DFT results

[DFT (LDA)] MgCdZn2O4 (Pmm2), neutral Zn vacancy, 32-atom cell (remark: doubtful: the moment doesn't fit the electron count, so bands are partly filled on this k-mesh): calculated widest DOS gap near the Fermi level EF = 1.007 eV, calculated HOMO-LUMO gap = 0.000 eV
[DFT-PBEsol] MnFe2Pt2Ni (P4/mmm) (remark: not the ground state): electronic density of states near the Fermi level (within about 0.4 eV) = 1.024 states/eV per atom, spin polarization near the Fermi level = -26.51 %, largest atomic spin magnetic moment = 3.216 μ_B
[PET-OMat-S (machine-learned potential)] Hg3CdS4 (Pmn21), Zn_Cd, on 1 of 4 sublattice sites: substitutional energy = -0.24 eV
[RS-DDH] wurtz-stannite GaCd2AgS4, C_S (site 1 of 3), on 1 of 16 sublattice sites: calculated HOMO-LUMO gap = 1.251 eV, M_tot per cell = 2 μ_B, largest atomic spin magnetic moment = 0.650 μ_B
[r²SCANh] α-copper(II) orthovanadate: calculated widest DOS gap near the Fermi level EF = 2.130 eV, calculated HOMO-LUMO gap = 2.130 eV, largest atomic spin magnetic moment = 0.744 μ_B; vs lab value: band gap 2.18 eV (powder, diffuse reflectance)
[DFT-PBEsol] (010) CdMgS2 surface (Pna21), 12.2 Å slab: electron affinity χ = 3.93 eV
[DFT (LDA)] LuLiS2 (I41/amd): heat of formation = -1.97 eV atom⁻¹
[DFT-HSE06] Tl2SnTe5 (Fmmm), neutral Te-on-Tl antisite (next to 12 Te and 2 Tl), 32-atom cell, from the pure elements (remark: doubtful: it includes the strain energy of another functional's geometry): formation energy = 2.17 eV